formula	symmetry	method	remark	result	experiment
S2TeZn3	I-4m2	PBEsol	-	elastic modulus C33 88.77 GPa; elastic modulus C44 38.54 GPa; Poisson's ratio (Hill) 0.310; v_L (polycrystal) 4.669 km/s; polycrystalline transverse sound velocity 2.450 km/s; Debye characteristic temperature from elastic data 291.7 K	-
BBr2MgO3RbZn	R3	PBEsol	-	elastic modulus C33 29.10 GPa; elastic modulus C44 5.96 GPa; Poisson's ratio (Hill) 0.330; v_L (polycrystal) 3.970 km/s; polycrystalline transverse sound velocity 2.000 km/s; Debye characteristic temperature from elastic data 233.0 K	-
Bi2ScTi2Zr	I4mm	HSE06	-	elastic modulus C33 169.9 GPa; elastic modulus C44 54.66 GPa; Poisson's ratio (Hill) 0.277; v_L (polycrystal) 4.584 km/s; polycrystalline transverse sound velocity 2.547 km/s; Debye characteristic temperature from elastic data 303.2 K	-
CsI6InSr	P312	optB88-vdW	doubtful: it relaxed to a cell whose proportions differ from the given one's by over 8%	elastic modulus C33 9.00 GPa; elastic modulus C44 5.07 GPa; Poisson's ratio (Hill) 0.383; v_L (polycrystal) 1.879 km/s; polycrystalline transverse sound velocity 0.817 km/s; Debye characteristic temperature from elastic data 74.22 K	-
CrNi4	I4/m	PBEsol	-	elastic modulus C33 346.9 GPa; elastic modulus C44 171.2 GPa; highest phonon frequency at q = 0 for the cell used in the calculation 291.8 cm⁻¹; Poisson's ratio (Hill) 0.297; v_L (polycrystal) 6.688 km/s; polycrystalline transverse sound velocity 3.593 km/s	-
AgRbSe	P4/nmm	PBEsol	-	elastic modulus C33 37.68 GPa; elastic modulus C44 10.28 GPa; Poisson's ratio (Hill) 0.294; v_L (polycrystal) 2.803 km/s; polycrystalline transverse sound velocity 1.514 km/s; Debye characteristic temperature from elastic data 167.7 K	-
Ti3IrPdIn3	P-6	PBEsol	-	elastic modulus C33 200.5 GPa; elastic modulus C44 70.31 GPa; Poisson's ratio (Hill) 0.296; v_L (polycrystal) 4.834 km/s; polycrystalline transverse sound velocity 2.602 km/s; Debye characteristic temperature from elastic data 333.0 K	-
Al3LaSi	I4mm	PBEsol	-	elastic modulus C33 137.7 GPa; elastic modulus C44 28.81 GPa; free-carrier plasma energy averaged over all directions 4.678 eV; ab-plane unscreened plasma frequency 4.345 eV; Drude ħω_p (c-axis component) 5.282 eV; directionally averaged resistivity–mean free path product 14.44 10⁻¹⁶ Ω m²	-
Ca2CdNSb	P4/mmm	HSE06	-	elastic modulus C33 130.6 GPa; elastic modulus C44 54.55 GPa; Poisson's ratio (Hill) 0.208; v_L (polycrystal) 5.101 km/s; polycrystalline transverse sound velocity 3.098 km/s; Debye characteristic temperature from elastic data 366.3 K	-
ordered ScSb0.5P0.5	P63/mmc	HSE06	-	elastic modulus C33 153.3 GPa; elastic modulus C44 74.76 GPa; Poisson's ratio (Hill) 0.244; v_L (polycrystal) 5.824 km/s; polycrystalline transverse sound velocity 3.387 km/s; Debye characteristic temperature from elastic data 400.2 K	-
AgRh2Y3	P4/mmm	PBEsol	-	elastic modulus C33 125.0 GPa; elastic modulus C44 36.34 GPa; free-carrier plasma energy averaged over all directions 4.772 eV; ab-plane unscreened plasma frequency 4.926 eV; Drude ħω_p (c-axis component) 4.448 eV; directionally averaged resistivity–mean free path product 12.81 10⁻¹⁶ Ω m²	-
C2NZr3	I4/mmm	HSE06	-	elastic modulus C33 530.4 GPa; elastic modulus C44 186.7 GPa; Poisson's ratio (Hill) 0.190; v_L (polycrystal) 8.644 km/s; polycrystalline transverse sound velocity 5.348 km/s; Debye characteristic temperature from elastic data 755.3 K	-
Mg3Pb4S7	R-3m	PBEsol	-	elastic modulus C33 113.7 GPa; elastic modulus C44 48.79 GPa; Poisson's ratio (Hill) 0.276; v_L (polycrystal) 4.287 km/s; polycrystalline transverse sound velocity 2.385 km/s; Debye characteristic temperature from elastic data 281.8 K	-
K2Na2STe	P4mm	PBEsol	-	elastic modulus C33 36.01 GPa; elastic modulus C44 10.86 GPa; Poisson's ratio (Hill) 0.266; v_L (polycrystal) 3.718 km/s; polycrystalline transverse sound velocity 2.100 km/s; Debye characteristic temperature from elastic data 224.5 K	-
Sr2AuP	R-3m	PBEsol	-	elastic modulus C33 35.63 GPa; elastic modulus C44 27.38 GPa; Poisson's ratio (Hill) 0.272; v_L (polycrystal) 3.295 km/s; polycrystalline transverse sound velocity 1.844 km/s; Debye characteristic temperature from elastic data 196.3 K	-
CdSiN2	I-42d	r2SCAN	-	elastic modulus C33 232.1 GPa; elastic modulus C44 140.3 GPa; Poisson's ratio (Hill) 0.286; v_L (polycrystal) 7.374 km/s; polycrystalline transverse sound velocity 4.037 km/s; Debye characteristic temperature from elastic data 588.3 K	-
ZrSnTe4	P3m1	rVV10	-	elastic modulus C33 30.99 GPa; elastic modulus C44 3.76 GPa; Poisson's ratio (Hill) 0.362	-
BaRhGeSi2	I4mm	HSEsol	-	elastic modulus C33 155.5 GPa; elastic modulus C44 55.23 GPa; Poisson's ratio (Hill) 0.313; v_L (polycrystal) 5.005 km/s; polycrystalline transverse sound velocity 2.609 km/s; Debye characteristic temperature from elastic data 324.6 K	-
CaNi4AsP2	P4/mmm	HSE06	-	elastic modulus C33 247.5 GPa; elastic modulus C44 70.06 GPa; Poisson's ratio (Hill) 0.308; v_L (polycrystal) 6.054 km/s; polycrystalline transverse sound velocity 3.188 km/s; Debye characteristic temperature from elastic data 443.7 K	-
InAsO4	I41/a	PBEsol	-	elastic modulus C33 169.8 GPa; elastic modulus C44 36.50 GPa; Poisson's ratio (Hill) 0.353; v_L (polycrystal) 5.931 km/s; polycrystalline transverse sound velocity 2.824 km/s; Debye characteristic temperature from elastic data 426.1 K	-
AsCaLi	P-6m2	PBEsol	-	elastic modulus C33 101.3 GPa; elastic modulus C44 16.95 GPa; Poisson's ratio (Hill) 0.234; v_L (polycrystal) 5.106 km/s; polycrystalline transverse sound velocity 3.008 km/s; Debye characteristic temperature from elastic data 359.9 K	-
SrMgS2O8	R-3	PBEsol	-	elastic modulus C33 77.53 GPa; elastic modulus C44 40.45 GPa; Poisson's ratio (Hill) 0.241; v_L (polycrystal) 5.538 km/s; polycrystalline transverse sound velocity 3.236 km/s; Debye characteristic temperature from elastic data 470.6 K	-
As2BaIr2	I4/mmm	rev-vdW-DF2	-	elastic modulus C33 101.8 GPa; elastic modulus C44 25.81 GPa; Poisson's ratio (Hill) 0.306; v_L (polycrystal) 3.754 km/s; polycrystalline transverse sound velocity 1.984 km/s; Debye characteristic temperature from elastic data 236.6 K	Debye temperature = 202 K (polycrystal, calorimetric, T³ term of the heat capacity)
CoNiSe6Y2	R-3	PBEsol	-	elastic modulus C33 100.4 GPa; elastic modulus C44 23.60 GPa; highest phonon frequency at q = 0 for the cell used in the calculation 223.2 cm⁻¹; Poisson's ratio (Hill) 0.355; v_L (polycrystal) 4.504 km/s; polycrystalline transverse sound velocity 2.135 km/s	-
Bi2IrLiO6	R3	PBEsol	-	elastic modulus C33 72.44 GPa; elastic modulus C44 41.07 GPa; Poisson's ratio (Hill) 0.270; v_L (polycrystal) 3.619 km/s; polycrystalline transverse sound velocity 2.032 km/s; Debye characteristic temperature from elastic data 290.1 K	-
Al2Cu4TiZn	P4/mmm	PBEsol	-	elastic modulus C33 163.5 GPa; elastic modulus C44 93.39 GPa; Poisson's ratio (Hill) 0.318; v_L (polycrystal) 5.653 km/s; polycrystalline transverse sound velocity 2.921 km/s; Debye characteristic temperature from elastic data 413.9 K	-
CaO3Zr	R3c	PBEsol	-	elastic modulus C33 198.4 GPa; elastic modulus C44 75.70 GPa; Poisson's ratio (Hill) 0.289; v_L (polycrystal) 7.467 km/s; polycrystalline transverse sound velocity 4.068 km/s; Debye characteristic temperature from elastic data 573.6 K	-
TaV5Rh2	P-4m2	PBEsol	-	elastic modulus C33 430.8 GPa; elastic modulus C44 88.12 GPa; Poisson's ratio (Hill) 0.296; v_L (polycrystal) 6.294 km/s; polycrystalline transverse sound velocity 3.388 km/s; Debye characteristic temperature from elastic data 469.8 K	-
GeNiTi	P-62m	PBEsol	-	elastic modulus C33 260.8 GPa; elastic modulus C44 114.9 GPa; Poisson's ratio (Hill) 0.288; v_L (polycrystal) 6.291 km/s; polycrystalline transverse sound velocity 3.435 km/s; Debye characteristic temperature from elastic data 479.1 K	-
AsNi6Sn	P4/mmm	PBEsol	-	elastic modulus C33 288.0 GPa; elastic modulus C44 93.75 GPa; Poisson's ratio (Hill) 0.326; v_L (polycrystal) 5.634 km/s; polycrystalline transverse sound velocity 2.860 km/s; Debye characteristic temperature from elastic data 419.9 K	-
SrAg4P2	R-3m	PBEsol	-	elastic modulus C33 104.1 GPa; elastic modulus C44 26.08 GPa; Poisson's ratio (Hill) 0.353; v_L (polycrystal) 3.939 km/s; polycrystalline transverse sound velocity 1.877 km/s; Debye characteristic temperature from elastic data 235.5 K	-
Co2Ga2Ge	P-3m1	HSE06	-	elastic modulus C33 310.5 GPa; elastic modulus C44 79.58 GPa; Poisson's ratio (Hill) 0.295; v_L (polycrystal) 5.755 km/s; polycrystalline transverse sound velocity 3.104 km/s; Debye characteristic temperature from elastic data 437.0 K	-